First-principles data

At the PET-OMat-S (machine-learned potential) level, Ta3Si3CGe5 in P3m1 shows a G_VRH of 16.95 GPa, a polycrystalline Young's modulus (Hill) of 47.70 GPa, a C11 of 89.19 GPa, a C12 of 67.27 GPa, a C13 of 89.54 GPa and a C33 of 183.8 GPa.

At the PBE+U level, Sr3IrFeO6 (strontium iridium iron oxide) in R-3c shows a magnetic moment per atom of 0.00 μ_B/atom.

According to GGA-PBE, La2FeAlO6 in P4/mmm (at 6 GPa) has a mean density of states in a window of roughly ±0.2 eV centred on EF of 0.254 states/eV per atom and a spin polarization near the Fermi level of -57.28 %.

According to GGA-PBE, Ti10CrSb5 (titanium chromium antimonide) in I422 has a magnetic moment per atom of 0.00 μ_B/atom.

According to GGA-PBE, In3GaAs4 (indium gallium arsenide) in R3m has an a-axis lattice constant of 4.303 angstrom, a lattice parameter c of 42.18 angstrom, a mass density of 5.258 g/cc and an average nearest-neighbor distance ⟨dNN⟩ of 2.606 angstrom.

At the vdW-DF-cx level, Ag2Cd in I4/mmm (-1.5% biaxial strain in the (001) plane) (remark: doubtful) shows an E(ε) − E(0) of 2.825 meV per atom.

At the GGA-PBE level, Cu shows a volume per atom of 11.8 Å3/atom. Measurements on it find a volume of 11.60 Å³/atom (diffraction).

At the PBE+SOC level, GeMgNP in P3m1 (+2% uniaxial strain along [11-20]) shows an orientationally averaged effective hole mass (harmonic average) of 0.328 m_e.

At the GGA-PBE level, ZnIn2PbO6 in P-6m2 (on the lattice of ZnIn2SnO6) shows an average nearest-neighbor distance ⟨dNN⟩ of 2.082 angstrom and an average nearest-neighbor distance at the 5-coordinate Pb site of 2.079 angstrom.

According to PBEsol+D3(BJ), a sheet of Bi2Se2Te (-0.75% biaxial strain in its plane) has an E(ε) − E(0) of 1.089 meV per atom and an average in-plane stress σ2D (+ tensile, − compressive) of -0.639 N/m.

According to r²SCAN, ThCr2Si2-type BaRh2As2 in I4/mmm (+2% uniaxial strain along [100]) has a volume per atom of 21.6 Å3/atom.

At the GGA-PBEsol level, SnZrO3 (tin zirconium oxide) in Pm-3m (started as Pmmm) shows a mass density of 6.090 g/cc, an average nearest-neighbor distance ⟨dNN⟩ of 2.235 angstrom, an a-axis lattice constant of 4.128 angstrom and a shortest Sn–X distance (X any atom) of 2.919 angstrom.